Within WC, a neutral Pb vacancy (site 4 of 6) in Pb6SSe2Te3 (P3m1) (36-atom cell) is found to have a computed largest gap near E_F of 0.602 eV and a computed gap between the highest occupied and lowest unoccupied levels of 0.000 eV. A neutral vacant N site (VN) (next to 5 Sc and 1 Y) in N8Sc7Y (Fm-3m) (periodic cell with 32 atoms) was studied in HSE06, where its computed largest gap near E_F equals 0.326 eV and its computed gap between the highest occupied and lowest unoccupied levels equals 0.000 eV. A neutral vacant Y site (VY) (9-fold site) in I3Y2 (C2/m) (periodic cell with 30 atoms) was studied in r2SCAN+D3(BJ) (remark: doubtful), where its computed largest gap near E_F equals 0.368 eV. chalcopyrite cadmium tin arsenide was studied in MGGAC, where its computed largest gap near E_F equals 0.788 eV and its computed gap between the highest occupied and lowest unoccupied levels equals 0.788 eV. In the lab, it shows a band gap of 0.26 eV. Within PBE0-1/3, a neutral Cd-on-Te antisite (CdTe) (next to 4 Hg) in ordered Cd0.2Hg0.8Te (I-4) (periodic cell with 30 atoms) is found to have a computed largest gap near E_F of 0.966 eV. Measurements on undoped Cd0.2Hg0.8Te (alloy, F-43m) find a band gap of 0.16 eV (298 K, optical absorption). Ca2N3Nb (Cmc2_1) was studied in PBEsol, where its computed largest gap near E_F equals 2.704 eV and its computed gap between the highest occupied and lowest unoccupied levels equals 2.704 eV. Within HSE06, P-site Ge (GeP) (next to 4 Ga) in AsGa4In2P5 (R3) (1 of 10 replaced) is found to have a computed largest gap near E_F of 1.374 eV and a computed gap between the highest occupied and lowest unoccupied levels of 0.000 eV. Within HSE06, Cs2Hg3S8Sn2 (P-1) is found to have a computed largest gap near E_F of 2.683 eV and a computed gap between the highest occupied and lowest unoccupied levels of 2.683 eV. tavorite FO4PV was studied in Hartree-Fock (remark: doubtful), where its computed largest gap near E_F equals 12.62 eV. Within r2SCAN+D3(BJ)-ATM, O4VZn2 (Imma) is found to have a computed largest gap near E_F of 0.557 eV and a computed gap between the highest occupied and lowest unoccupied levels of 0.557 eV. Within AM05, a neutral Mo vacancy (site 1 of 2) in a sheet of WMo2Se6 (27-atom cell) is found to have a computed largest gap near E_F of 0.679 eV and a computed gap between the highest occupied and lowest unoccupied levels of 0.000 eV. A neutral F vacancy in CsSnF2Br (Cm) (35-atom cell) was studied in HSE06, where its computed largest gap near E_F equals 1.735 eV, its computed gap between the highest occupied and lowest unoccupied levels equals 1.669 eV, its total spin magnetic moment of the cell equals 1 μB and its highest spin moment of any atom equals 0.108 μB. Al-site Sn (SnAl) (site 2 of 2) in Al2As3In4P3 (R3) (1 of 4 replaced) was studied in HSE06, where its computed largest gap near E_F equals 0.701 eV and its computed gap between the highest occupied and lowest unoccupied levels equals 0.000 eV. Within vdW-DF-cx, a neutral vacant Ga site (VGa) (site 2 of 5) in Al3As6Ga5P2 (Pm) (periodic cell with 32 atoms) is found to have a computed largest gap near E_F of 0.689 eV and a computed gap between the highest occupied and lowest unoccupied levels of 0.000 eV. ScAs3S6 (P21/m) was studied in HSE06+D3(BJ), where its computed largest gap near E_F equals 1.269 eV and its computed gap between the highest occupied and lowest unoccupied levels equals 1.269 eV. A neutral vacant O site (Va_O) (site 1 of 5) in O7VY3 (C222_1) (periodic cell with 44 atoms) was studied in HSE06, where its computed largest gap near E_F equals 2.386 eV, its computed gap between the highest occupied and lowest unoccupied levels equals 2.386 eV, its total spin magnetic moment of the cell equals 2 μB and its highest spin moment of any atom equals 0.802 μB. Within PBEsol, Ca3N3Ta (Cmcm) is found to have a computed largest gap near E_F of 0.648 eV and a computed gap between the highest occupied and lowest unoccupied levels of 0.648 eV. B substituting for Si (next to 4 Si) in GeSi2 (Pmna) (1 in 16) was studied in HSE06 (remark: doubtful: the k-points may have missed a band edge, or a crossing of bands), where its computed largest gap near E_F equals 0.897 eV. Pb substituting for Bi (6-fold site) in ScBi3O6 (P21/c) (1 in 12) was studied in HSE06, where its computed largest gap near E_F equals 1.752 eV, its computed gap between the highest occupied and lowest unoccupied levels equals 0.853 eV, its total spin magnetic moment of the cell equals 1 μB and its highest spin moment of any atom equals 0.208 μB. Mg-site Bi (BiMg) in Ga2MgTe4 (I-4) (1 of 5 replaced) was studied in TM (remark: doubtful: a missing or small moment may come from starting with too little spin, or none), where its computed largest gap near E_F equals 1.227 eV and its computed gap between the highest occupied and lowest unoccupied levels equals 0.000 eV. barium uranate (Pbcm) was studied in PBEsol+U, where its computed largest gap near E_F equals 3.072 eV and its computed gap between the highest occupied and lowest unoccupied levels equals 3.072 eV. Ge-site Al (AlGe) in GeO6Sn2Zn (R3) (1 of 4 replaced) was studied in r2SCAN+SOC, where its computed largest gap near E_F equals 0.819 eV and its computed gap between the highest occupied and lowest unoccupied levels equals 0.000 eV. Within HSE06, a neutral Y-on-Sc antisite in YScAs2O8 (I-4m2) (48-atom cell) is found to have a computed largest gap near E_F of 6.152 eV and a computed gap between the highest occupied and lowest unoccupied levels of 6.152 eV. Within HSE06, Se substituting for N (next to 3 Be and 1 P) in Be2PN3 (Cmc21) (1 in 18) (remark: doubtful: two programs disagree under PBEsol) is found to have a computed largest gap near E_F of 1.911 eV and a total spin magnetic moment of the cell of 1 μB.